Computed values

We ran GGA-PBEsol on manganese metagermanate ilmenite (+1% uniaxial strain along [0001]) and found that its largest spin moment on one atom is 4.279 μB, its energy relative to the unstrained cell is 0.570 meV/atom and its uniaxial stress, positive in tension is 1.939 GPa. In the lab, unstrained MnGeO3 (R-3) shows an ordered moment of 4.6 μB (for Mn, 4.2 K, time-of-flight neutron powder diffraction).
We ran GGA-PBE on barium rhodium manganese oxide (Ba$_3$RhMn$_2$O$_9$) (space group R3m, no. 160) and found that its largest spin moment on one atom is 2.503 μB.